Simulation summary

ordered HgTe0.25Se0.75 [P-43m] by Stillinger-Weber (force field) -> V/N 29.5 Å³/atom
KCdP [P63/mmc] by r2SCAN+rVV10+SOC -> enthalpy of formation -0.46 eV atom⁻¹
PdCo2InSb [P3m1] by r2SCAN -> enthalpy of formation 0.04 eV atom⁻¹
Ni2SnO4 [Fd-3m] by SevenNet-l3i5 (machine-learned potential) (remark: not the ground state; without LO-TO splitting) -> highest Γ-point phonon frequency 624 cm^-1
Cs4Na2Li2TeSe3 [Fmm2], at 6 GPa by r2SCAN (remark: without LO-TO splitting) -> highest Γ-point phonon frequency 353 cm^-1
WC-type VN by PET-MAD-S 1.6 (machine-learned potential) -> V/N 8.5 Å³/atom [observed: VN (Fm-3m): volume 8.77 Å³/atom (diffraction)]
Bi2Ti4O11 [C2/m] by r2SCAN -> minimum optical phonon frequency ω_min at the Γ point (imaginary modes negative) -50.83 cm^-1
Ru3Zn [P4/mmm] by MACE-MPA-0 (machine-learned potential) (remark: without LO-TO splitting) -> highest Γ-point phonon frequency 209 cm^-1